First-principles data

We ran DFT-PBEsol on a (001)-oriented surface of Rb₂K₂OBr₂ [I4/mmm, No. 139] (8.6 Å film) and found that its VBM depth below vacuum is 2.62 eV.

When aluminum at the lead position (Al_Pb) (site 1 of 2) in Pb₂HfSnO₆ [R3, No. 146] (1 in 6) is calculated with PET-OMat-S+D3(BJ) (machine-learned potential), the ΔE_sub is -1.26 eV.

When a (101̄0)-oriented surface of Cs₄BeP₂ [R3̄m, No. 166] (5.2 Å film) is calculated with HISS+SOC, the calculated direct band gap is 0.469 eV.

When a (110)-oriented surface of SrCa₂Zn₃ [P4/mmm, No. 123] (5.2 Å film) is calculated with vdW-DF3-opt2, the work function φ is 3.15 eV.

We ran DFT-PBEsol on a (110)-oriented surface of Co₇Ga₃ [C2/m, No. 12] (7.6 Å film) and found that its mean nearest-neighbour distance is 2.353 Å, its slab thickness between the outermost nuclei is 6.634 Å and its minimum atomic pair distance r_min is 2.248 Å.

When Sc3In2Al2N7 [R-3m] is calculated with DFT-PBEsol (remark: doubtful), the relative permittivity εr (electronic contribution, averaged over directions) is 9.330 and the n∞ (orientational average) is 3.054.

We ran rev-vdW-DF2 on a neutral barium interstitial (Baᵢ) in BaPt₂Ga₂ [I4/mmm, No. 139] (25-atom cell, from the pure elements) (remark: doubtful: it includes the strain energy of another functional's geometry) and found that its formation energy E_f is 2.96 eV.

We ran DFT (r2SCAN) on WMo₄Rh₅ [P4/mmm, No. 123] and found that its density of electronic states g(E) within roughly 0.4 eV on either side of the Fermi level is 0.584 states/eV per atom.

When potassium at the barium position (K_Ba) (14-fold site) in Ba₃Ga₂Al₃ [P6₃/mmc, No. 194] (1 in 12) is calculated with PET-OMat-S (machine-learned potential), the ΔE_sub is 1.04 eV.

When Ge substituting for As in In3AsS3 [P1] (1 in 4) is calculated with hybrid DFT (HSE06), the calculated largest eigenvalue gap in the neighborhood of the Fermi level is 0.736 eV and the calculated HOMO-LUMO energy gap ΔEHL is 0.000 eV.

When lutetium at the yttrium position (Lu_Y) in CaCu5-type YFe₅ (1 in 6) is calculated with DFT (r2SCAN), the density of electronic states g(E) within roughly 0.4 eV on either side of the Fermi level is 0.749 states/eV per atom, the spin polarisation near the Fermi level is -60.99 %, the net spin magnetisation per cell is 72.86 μ_B and the highest spin moment of any atom is 2.815 μ_B.

When Sr₃Ca₂Sb₃ [P6₃/mcm, No. 193] is calculated with sX-LDA, the density of electronic states g(E) within roughly 0.4 eV on either side of the Fermi level is 0.302 states/eV per atom.

We ran r2SCAN+SOC on scandium at the zirconium position (Sc_Zr) in Zr₂RhPt₃Si₄ [P4̄m2, No. 115] (1 in 8) and found that its density of electronic states g(E) within roughly 0.4 eV on either side of the Fermi level is 0.242 states/eV per atom.

We ran r2SCAN+rVV10 on a (100)-oriented surface of CaMgGa₂Al [I4̄m2, No. 119] (10.6 Å film) and found that its density of electronic states g(E) within roughly 0.2 eV on either side of the Fermi level is 0.355 states/eV per atom.

We ran DFT (r2SCAN) on a (001)-oriented surface of V₃Cu₂ [I4/mmm, No. 139] (20.6 Å film) and found that its density of electronic states g(E) within roughly 0.2 eV on either side of the Fermi level is 0.825 states/eV per atom.

When calcium at the yttrium position (Ca_Y) in YScB₄ [P6/mmm, No. 191] (1 in 9) is calculated with hybrid DFT (HSE06), the ΔE_sub is 1.58 eV.

When Ag₂AuVSe₄ [P4̄2m, No. 111] is calculated with AM05+U, the CBM effective mass is 1.72 m_0.

When a (100)-oriented surface of BaAu₂AgGa [I4̄m2, No. 119] (6.7 Å film) is calculated with DFT (r2SCAN), the density of electronic states g(E) within roughly 0.2 eV on either side of the Fermi level is 0.371 states/eV per atom.

We ran DFT-PBEsol on Ta₅W₄ [I4/mmm, No. 139] and found that its C33 is 383.5 GPa, its C44 is 71.01 GPa, its Poisson's ratio from the Hill-averaged bulk and shear moduli is 0.359, its polycrystalline longitudinal sound velocity is 4.440 km/s, its polycrystalline shear wave velocity is 2.082 km/s and its elastic Debye temperature θD is 273.3 K.

We ran DFT (r2SCAN) on a neutral vacancy on the silicon sublattice (V_Si) in TaNb₄Cu₄Si₄ [I4/m, No. 87] (26-atom cell) and found that its density of electronic states g(E) within roughly 0.4 eV on either side of the Fermi level is 0.417 states/eV per atom.

We ran DFT (r2SCAN) on Sc₄MgZnGa₂ [P4/mmm, No. 123] and found that its density of electronic states g(E) within roughly 0.4 eV on either side of the Fermi level is 0.617 states/eV per atom and its formation energy referenced to the Fm3̄m phases of Sc₂ZnGa and Sc₂MgGa is -0.915 meV/atom.

When a neutral vacancy on the oxygen sublattice (V_O) (next to 6 Ba) in Ba₄RhO₆ [I4/mmm, No. 139] (33-atom cell, from the pure elements) is calculated with DFT (r2SCAN), the formation energy E_f is 4.04 eV.

We ran DFT-PBEsol on Ga substituting for Si in Zn2SiO4-V [Imma] (1 in 4) and found that its ΔE_sub is 4.11 eV.

When a neutral vacancy on the oxygen sublattice (V_O) (site 1 of 3) in Ti₄CO₅ [P1̄, No. 2] (30-atom cell, from the pure elements) is calculated with SevenNet-l3i5 (machine-learned potential), the formation energy E_f is 5.43 eV.

We ran hybrid DFT (HSE06) on CuGaO2 [Pna21] and found that its calculated largest eigenvalue gap in the neighborhood of the Fermi level is 1.344 eV and its calculated HOMO-LUMO energy gap ΔEHL is 1.344 eV. As measured, CuGaO2 (Pna21) has a band gap of 1.47 eV (powder, diffuse reflectance absorption edge).

We ran DFT-PBEsol on a neutral vacancy on the germanium sublattice (V_Ge) in Co₃Ga₂Ge [Cmmm, No. 65] (24-atom cell) and found that its density of electronic states g(E) within roughly 0.4 eV on either side of the Fermi level is 0.663 states/eV per atom, its spin polarisation near the Fermi level is 2.13 % and its highest spin moment of any atom is 0.045 μ_B.

We ran DFT-PBEsol on a (010)-oriented surface of TiIr₂ [Cmmm, No. 65] (11.8 Å film) and found that its density of electronic states g(E) within roughly 0.2 eV on either side of the Fermi level is 0.772 states/eV per atom.

When a (112̄0)-oriented surface of SrMgAgZn [R3m, No. 160] (9.3 Å film) is calculated with BEEF-vdW, the density of electronic states g(E) within roughly 0.2 eV on either side of the Fermi level is 0.757 states/eV per atom.

We ran r2SCAN+D3(BJ)-ATM on a sheet of Y₂CBr₂ [R3̄m, No. 166] (2 layers) and found that its electron affinity (EA) is 4.68 eV.

When a neutral vacancy on the gallium sublattice (V_Ga) in Ag₄GaSn [C2/m, No. 12] (24-atom cell, from the pure elements) is calculated with DFT (LDA) (remark: doubtful: it includes the strain energy of another functional's geometry), the formation energy E_f is 1.32 eV.

We ran SevenNet-0 (machine-learned potential) on Ge₂N₂S [Cmc2₁, No. 36] and found that its bulk modulus B0 is 63 GPa.

We ran DFT-PBEsol on the (11-20) surface of SrRhO6At [P312] (5.4 Å film) and found that its electron affinity (EA) is 4.55 eV.